{"compound": "Ga2PAs", "space_group": "Pmc21", "system": "(110) surface, 6.9 Å film", "method": "HSE06@PBE", "calculated electronic band gap [eV]": 2.01, "experiment": "bulk Ga2PAs (alloy, F-43m): band gap 2.0 eV (300 K)"}
{"compound": "BiIO2Sr(100) surface", "space_group": "Cmcm, #63", "system": "8.8 Å thick film", "method": "HSEsol", "calculated electronic band gap [eV]": 1.90}
{"compound": "InN5Sc2Y2", "space_group": "C2/m, #12", "method": "LDA", "calculated electronic band gap [eV]": 0.61}
{"compound": "AuCu", "system": "(110) film, about 10 Å thick, with Ga for the outermost Au", "method": "PBEsol", "calculated electronic band gap [eV]": 0.00}
{"compound": "CdMg5", "space_group": "C2/m, #12", "method": "PBE", "calculated electronic band gap [eV]": 0.00}
{"compound": "PbSnS2", "space_group": "Pmm2", "method": "r²SCAN", "calculated electronic band gap [eV]": 0.00, "experiment": "PbSnS2 (Pnma): optical gap 1.05 eV"}
{"compound": "BaMg2N2", "space_group": "P2/m", "system": "(110) surface, 5.4 Å film", "method": "PBE", "calculated electronic band gap [eV]": 0.00}
{"compound": "As7S12Sb", "space_group": "Pm, #6", "method": "PBE0@PBE", "calculated electronic band gap [eV]": 2.17}
{"compound": "GeO8SiSn2", "space_group": "P2/m, #10", "method": "GW (G0W0@PBE)", "calculated electronic band gap [eV]": 3.35}
{"compound": "cuprite Cu2O(111) surface", "system": "4.9 Å thick film", "method": "PBEsol", "calculated electronic band gap [eV]": 0.81, "experiment": "bulk Cu2O (cuprite, Pn-3m): band gap 2.17 eV (single crystal, 1.2 K, optical absorption)"}
{"compound": "Al2NP(11-20) surface", "space_group": "P3m1, #156", "system": "5.2 Å thick film", "method": "PBE", "calculated electronic band gap [eV]": 1.41}
{"compound": "AlO4ScZn(11-20) surface", "space_group": "R3m, #160", "system": "4.9 Å thick film", "method": "HSEsol", "calculated electronic band gap [eV]": 4.04}
{"compound": "BaZrO3", "space_group": "I4/mcm", "system": "(100) surface, 9.0 Å film", "method": "PBE0@PBE", "calculated electronic band gap [eV]": 6.00, "experiment": "bulk BaZrO3 (Pm-3m): band gap 4.97 eV (powder, 295 K, diffuse reflectance)"}
{"compound": "WMoS3Te", "space_group": "Pm", "system": "sheet, 2 layers", "method": "PBE0@PBE", "calculated electronic band gap [eV]": 1.82}
{"compound": "CuY", "system": "(110)-oriented slab, around 7 angstroms thick, outermost yttrium swapped out for zirconium", "method": "PBE", "calculated electronic band gap [eV]": 0.00}
{"compound": "3C-CSi", "method": "LDA", "calculated electronic band gap [eV]": 1.31, "experiment": "band gap 2.3 eV (3C, indirect)"}